First-principles data

* Cd2PbSe2S (space group Cm): rev-vdW-DF2 heat of formation -0.5 eV atom⁻¹
* K2PCl5 (space group I4mm): DFT-LDA heat of formation -1.5 eV atom⁻¹
* Cu2ZnSnS4 (space group I-42m): DFT-LDA (remark: doubtful: it includes the strain energy of another functional's geometry) heat of formation -0.6 eV atom⁻¹ [observed: Cu2ZnSnS4 (I-4): formation enthalpy = -468 kJ/mol (at 298 K, by reaction calorimetry from simple sulphides)]
* RaSrSe2 (radium strontium selenide) (space group R-3m): GGA-PBEsol heat of formation -2.0 eV atom⁻¹
* In4PAs2Sb (space group R3m): PET-OMAD-S (machine-learned potential) heat of formation -0.1 eV atom⁻¹
* Be2CdHgSe4 (beryllium cadmium mercury selenide) (space group I-4): r2SCAN meta-GGA heat of formation -0.7 eV atom⁻¹
* tricopper antimonide (space group P63/mmc): AM05 (remark: doubtful: it includes the strain energy of another functional's geometry) heat of formation 0.1 eV atom⁻¹ [observed: Cu3Sb (phase not stated): formation enthalpy = -2.5 kcal/mol (298 K)]
* CdSnBr6 (cadmium tin bromide) (space group R-3): GGA-PBEsol heat of formation -0.8 eV atom⁻¹